Simulation summary

Task: estimate the PBEsol result for the (110) MnP-type nickel monosilicide surface (Pnma) (4.2 Å film).
Answer: mean distance to the nearest neighbour 2.259 Å, distance between the film's outermost nuclei 2.743 Å and shortest distance between two atoms 2.228 Å

Task: estimate the r2SCAN+D4 result for the (100) Zn$_2$CdO$_3$ surface (Cmc2$_1$) (10.2 Å film).
Answer: electron affinity 5.31 eV

Q: What does r2SCAN+D3(BJ) give for the (110) c-boron phosphide surface (16.0 Å film)?
A: The electron affinity is 5.06 eV.

Q: What does HSE06@PBE give for the (11-20) CaGaGeH surface (P3m1) (10.4 Å film)?
A: The calculated smallest direct gap is 1.108 eV.

Task: estimate the PBE result for the (110) B1 strontium telluride surface (7.0 Å film).
Answer: electron affinity 2.76 eV
In the lab, SrTe (Fm-3m) shows an electron affinity of 2.4 eV (temperature dependence of conductivity and thermionic emission).

Task: estimate the PET-MAD-S 1.6 (machine-learned potential) result for Ga2AlInAs2BiSb (Pm).
Answer: shear modulus (Hill average) 29.38 GPa, Young's modulus (Hill average) 74.25 GPa, highest zone-centre vibration of the computed cell 315.9 cm⁻¹, energy of mixing from Ga2AlInAs2Sb2 and Ga2AlInAs2Bi2 in the Pm structure 3.967 meV/atom, Poisson's ratio (Hill average) 0.264 and longitudinal speed of sound in a polycrystal 4.019 km/s

Q: What does PBEsol give for Ta2WRu (P4/mmm) (remark: without LO-TO splitting)?
A: The top optical phonon is 209 cm⁻¹.

Task: estimate the PBE+D3(BJ) result for a sheet of gallium(II) sulfide (R3m) (2 layers).
Answer: cleavage energy 0.31 J/m²

Task: estimate the PBE result for the (010) CdHg$_2$Zn$_3$Se$_6$ surface (Cm) (19.0 Å film).
Answer: ionization potential 5.48 eV

Task: estimate the MACE-MPA-0 (machine-learned potential) result for Lu$_2$CoRu$_5$B$_4$ (Cmmm).
Answer: transverse speed of sound in a polycrystal 2.946 km/s and elastic Debye temperature 419.8 K

Q: What does EAM (force field) give for CoPt$_2$Ni$_2$ (Imm2)?
A: The lowest optical phonon at the zone centre (negative if imaginary) is 76.07 cm⁻¹.

Task: estimate the PBEsol result for a neutral Sc vacancy in Ga$_2$ScInO$_6$ (R3) (40-atom cell).
Answer: mean outward shift of the defect site's first shell of neighbours 0.147 Å and largest shift of a host atom 0.209 Å

Task: estimate the HSE06 result for the (010) MgMnS$_2$ surface (Cm) (7.3 Å film) (remark: not the ground state).
Answer: largest spin moment on one atom 4.473 μB

Q: What does PBE+D3(BJ) give for PbTiCl$_6$ (R3) (remark: doubtful)?
A: The mean electron mass is 7.37 electron masses.

Q: What does PBE give for the (11-20) ordered Sn$_{1.5}$Ge$_{0.5}$C surface (P3m1) (7.6 Å film)?
A: The mean distance to the nearest neighbour is 2.254 Å, the distance between the film's outermost nuclei is 7.342 Å and the shortest distance between two atoms is 2.126 Å.

Task: estimate the r2SCAN+D3(BJ) result for the (100) HfZrCN surface (Pmn2$_1$) (4.8 Å film) (remark: doubtful: it includes the strain energy of another functional's geometry).
Answer: surface energy 3.21 J/m²

Task: estimate the PBEsol result for Sc3AlN4 (Pm-3m).
Answer: calculated band gap 0.29 eV

Q: What does PBE0@PBE give for a trigonal Mg3 S1 Se1 Te1(11-20) slab (P3m1, no. 156) (4.3 Å film)?
A: The calculated smallest direct gap is 4.612 eV.

Q: What does LDA give for 1T-HfS2 (P-3m1)?
A: The hole mass (harmonic mean over directions) is 0.596 m_e.

Task: estimate the PBEsol result for ordered CdTe$_{0.5}$Se$_{0.5}$ (P-4m2).
Answer: energy of mixing from CdTe and CdSe in the F-43m structure 13.54 meV/atom

Task: estimate the r2SCAN result for a neutral Zr vacancy in ordered Hf$_{0.5}$Zr$_{0.5}$N (I4$_1$/amd) (32-atom cell).
Answer: density of states within about 0.4 eV of the Fermi level 0.257 states/eV per atom

Task: estimate the r2SCAN+D4 result for the neutral S self-interstitial in Ga$_4$TeSe$_2$S (P3m1) (32-atom cell, from the pure elements) (remark: doubtful: it includes the strain energy of another functional's geometry).
Answer: defect formation energy 0.88 eV

Q: What does PET-MAD-S 1.6 (machine-learned potential) give for the (010) B$_2$NAs surface (C2/m) (6.5 Å film)?
A: The surface energy is 0.35 J/m².

Task: estimate the PBE result for a sheet of ordered W$_{0.5}$Mo$_{0.5}$Se$_2$.
Answer: electron affinity 3.69 eV